Computed values

LaSr₄Ba in Amm2 / r2SCAN / a: 6.911 Å / b lattice parameter: 12.55 Å / c: 7.391 Å / crystallographic density Dx: 3.247 g/cc / average distance from each atom to its closest neighbor: 4.127 Å / average distance between Ba and its 12 nearest neighbours: 4.235 Å
Cu3SbSe4 in I-42m, Mg substituting for Sb, 1 in 4 / r2SCAN / a: 5.631 Å / c: 11.28 Å / average nearest-neighbor distance at the 4-coordinate dopant site: 2.549 Å / volume change per atom: -1.282 %
CoRuVSi₃ in R3m / r2SCAN / a: 3.826 Å / c: 19.83 Å
Au₂Ni₇ in P3̄1m / r2SCAN / a: 4.534 Å / c: 6.222 Å
ordered Na₀.₈Li₀.₂I in Immm / r2SCAN / a: 4.492 Å / b lattice parameter: 6.402 Å / c: 22.58 Å
GaMnGe in P4/nmm, gallium-site arsenic, 1 of 8 replaced / PBEsol / a: 3.929 Å / c: 5.619 Å / average nearest-neighbor distance at the 9-coordinate dopant site: 2.625 Å / volume change per atom: 0.215 %
BiSn₃Rh₄Sr₂ in P4̄m2 / r2SCAN / a: 4.614 Å / c: 10.65 Å
CsBiN in C2/m / r2SCAN / a: 9.467 Å / b lattice parameter: 5.488 Å / c: 9.158 Å / crystallographic density Dx: 5.193 g/cc / average distance from each atom to its closest neighbor: 2.524 Å / interaxial angle β in the conventional cell: 106.9 deg
Cs3CdBr5 in I4/mcm / HSE06 / a: 9.781 Å / c: 16.11 Å [experiment: a = 9.563, c = 15.862 Å (diffraction)]
RuNiLaBaO₆ in I4̄ / HSE06 / a: 5.573 Å / c: 8.022 Å / crystallographic density Dx: 7.090 g/cc / average distance from each atom to its closest neighbor: 2.083 Å / shortest interatomic distance d_min: 1.939 Å
NdRu4Sb12 in Im-3 / PBEsol / a: 9.261 Å [experiment: a = 9.264 Å (X-ray diffraction)]
AlBiF₆ in R3̄, bismuth-site hafnium, 1 of 4 replaced / r2SCAN / a: 5.295 Å / c: 14.46 Å / average nearest-neighbor distance at the 6-coordinate dopant site: 2.004 Å / volume change per atom: 5.693 %